First-principles data

[HSE06] GeSiP2 in P3m1: calculated band gap E_g = 1.6 eV
[PBEsol] GeSn2C3 in C2/m: density of electronic states g(E) within roughly 0.4 eV on either side of the Fermi level = 0.300 states/eV per atom
[r²SCAN0] cubic ScAl3N4 in Pm-3m: calculated band gap E_g = 4.5 eV
[RPBE] NbSiC2 in P63mc: density of electronic states g(E) within roughly 0.2 eV on either side of the Fermi level = 0.423 states/eV per atom
[MACE-MPA-0 (machine-learned potential)] sylvite (potassium chloride), -3.6% biaxial strain in the (001) plane: strain-induced change in total energy = 11.20 meV atom⁻¹, mean in-plane stress (negative in compression) = -1.687 GPa
[HSE06@PBE] monoclinic iridium diphosphide (IrP2) in P2_1/c: calculated minimum direct band gap = 2.200 eV
[r²SCAN+D3(BJ)] trigonal In3Ga5Se6S2 in P3m1, +2% biaxial strain in the (0001) plane: hole effective mass m_h* harmonically averaged over directions = 0.292 mₑ, strain-induced change in total energy = 6.632 meV atom⁻¹, mean in-plane stress (negative in compression) = 2.066 GPa
[rev-vdW-DF2] hexagonal boron nitride: cell volume per atom = 9 A^3/atom; vs measured: volume = 9.04 Å³/atom (diffraction)
[PBE+D3(BJ)] rhombohedral Hg2BiBr in R3m: crystal density = 7.731 g cm⁻³, mean distance to the closest neighbouring atom = 2.891 angstrom, lattice parameter along the a axis = 4.921 angstrom, lattice parameter c = 21.20 angstrom, mean distance between the bismuth site and the 4 closest atoms = 2.838 angstrom
[PBEsol] tetragonal CSiO4 in I4_1md, -2.4% uniaxial strain along [110]: cell volume per atom = 9 A^3/atom
[PBE] monoclinic BeCd2HgTe4 in Pm (remark: without LO-TO splitting): maximum zone-center phonon frequency (no LO-TO splitting) = 419 cm^-1
[MACE-MPA-0 (machine-learned potential)] VNbN2 in P-3m1: cell volume per atom = 10 A^3/atom
[PBE] Mg3Zn4O7 in R3m, +2% biaxial strain in the (11-20) plane: perpendicular strain ε_⊥ along the (11-20) normal = -1.549 %
[PBE] KRbY2Cd2As4 in Cm, -1.5% biaxial strain in the (001) plane: electron effective mass m* = 0.34 mₑ
[AM05] TiZn in R-3m: formation energy = 0.0 eV atom⁻¹
[rSCAN] monoclinic WTa3N4 in P2/m, on the lattice of WMo3N4: density of electronic states g(E) within roughly 0.2 eV on either side of the Fermi level = 0.326 states/eV per atom